Formula	Space group	Theory	Remark	Result	experiment
scheelite-type YVO4	-	DFT (r2SCAN)	-	bulk modulus 155 GPa	bulk modulus 138 GPa (powder, high-pressure XRD)
Li7Fe9O16	P222	r2SCAN+U	-	density 4.59 g/cm³; energy above competing phases 13 meV/atom	-
FeF2	Cm	DFT-PBE	-	magnetic moment 0.00 μB per atom	FeF2 (amorphous): saturation moment per atom 1.3 μB (film, approximate; saturated at high field, below 21 K, magnetization)
copper magnesium technetium oxide (Cu2MgTcO4)	C2/c	DFT (r2SCAN)	-	largest atomic moment 1.66 μB; magnetisation 0.00 T; lead of parallel spins over the best other order -10 meV per magnetic atom	-
Cu2ZnSiTe4	I-4	DFT-PBE	-	density 5.55 g/cm³; energy above competing phases 6 meV/atom; cohesive energy 2.97 eV/atom	Cu2ZnSiTe4 (stannite, I-42m): density 5.77 g/cm³ (300 K, X-ray)
GdPd4Ag	F-43m	DFT (r2SCAN)	-	formation energy -0.54 eV per atom	-
α-MoCl3	-	PBE+U+D3	-	electronic permittivity 3.68; lowest optical vibration at Γ 98 cm⁻¹; highest vibration at Γ, with the longitudinal shift 332 cm⁻¹	-
Mn2H	P-3m1	DFT-PBE	-	shear modulus 181 GPa; Young's modulus 445 GPa	-
lutetium scandium tin iodide (LuScSnI2)	P2/m	hybrid DFT (HSE06)	-	calculated band gap 0.19 eV	-
NaOH	I41md	r2SCAN+rVV10	-	volume 9.3 Å³ per atom	NaOH (P21/m): volume 10.98 Å³/atom (diffraction)
calcium iron oxide (CaFe2O4)	Cc	DFT-PBE	-	density 3.34 g/cm³; energy above competing phases -24 meV/atom; cohesive energy 5.28 eV/atom	CaFe2O4 (Pnma): density 4.68 g/cm³
manganese oxide (MnO2)	Pbcn	r2SCAN+U	-	largest altermagnetic splitting 0.28 eV; mean altermagnetic splitting 0.053 eV; lead of the best altermagnetic order over the best other 0.0 meV per magnetic atom	-
TiFe2Be intermetallic	Fm-3m	DFT (r2SCAN)	-	largest atomic moment 1.54 μB; magnetisation 0.52 T; size of the spin polarisation at Fermi level 81 %	-
RbPO3	P21/c	DD-r2SCANH with spin-orbit coupling	-	excess of the least direct gap over the band gap by DD-r2SCANH 0.00 eV	-
C3O3N3Cl3	C2/c	HSE06+D3	-	calculated least direct gap 5.03 eV; density 1.99 g/cm³	-
cesium barium magnesium phosphide (CsBaMg3P3)	P4/nmm	LAK	-	density 3.45 g/cm³; energy above competing phases 35 meV/atom	-
C15 CaIr2	Fd-3m	DFT (r2SCAN)	-	largest atomic moment 0.24 μB; magnetisation 0.10 T; size of the spin polarisation at Fermi level 2 %; lead of parallel spins over the best other order 5 meV per magnetic atom	-
Sc2GaAl intermetallic	Cmcm	DFT (r2SCAN)	-	volume 19.4 Å³ per atom	-
gadolinium cobalt arsenide (Gd2Co3As)	R-3m	DFT (r2SCAN)	-	formation energy -0.36 eV per atom	-
neodymium thorium osmium silicide (NdThOs3Si3)	P4/nmm	DFT-PBEsol	4f moments left out	magnetic moment 0.00 μB per atom	-
barium gold antimonide (Ba2AuSb)	Fm-3m	hybrid DFT (HSE06)	-	bulk modulus in HSE06 33 GPa; shear modulus in HSE06 19 GPa; Young's modulus in HSE06 48 GPa	-
praseodymium palladium telluride (PrPd3Te4)	Pm-3n	DFT (r2SCAN)	4f moments left out	magnetic moment 0.00 μB per atom	-
(PCl3)(PIBr2Cl2)	Cm	r2SCAN+D4	-	density 2.47 g/cm³	-
lithium nickel oxide (LiNiO2)	I41/amd	r2SCAN+U+rVV10	-	magnetic moment 0.00 μB per atom	-
zirconium manganese carbide (ZrMn2C2)	P-3m1	DFT (r2SCAN)	-	formation energy -0.37 eV per atom	-
Au2InGa2 intermetallic	P63/mmc	DFT (r2SCAN)	-	formation energy -0.27 eV per atom	-
Ti2Be intermetallic	P4/nmm	r2SCAN+rVV10	-	formation energy 0.26 eV per atom	-
zinc manganese oxide (ZnMn2O3)	Cc	DFT (r2SCAN)	-	volume 12.6 Å³ per atom	-
calcium yttrium beryllium nitride (Ca2Y2BeN4)	P4/nmm	DFT (r2SCAN)	-	magnetic moment 0.00 μB per atom	-
CrV2O4	I41/amd	DFT (r2SCAN)	-	density 4.96 g/cm³; energy above competing phases 99 meV/atom; cohesive energy 5.83 eV/atom; states at Fermi level 0.38 per eV per atom	-
double perovskite Ba2ScTaO6	-	DFT (r2SCAN)	-	volume 14.0 Å³ per atom	-
Mg3Sc2Si3O12	Pnma	DFT (r2SCAN)	-	electronic permittivity by r2SCAN 3.03	-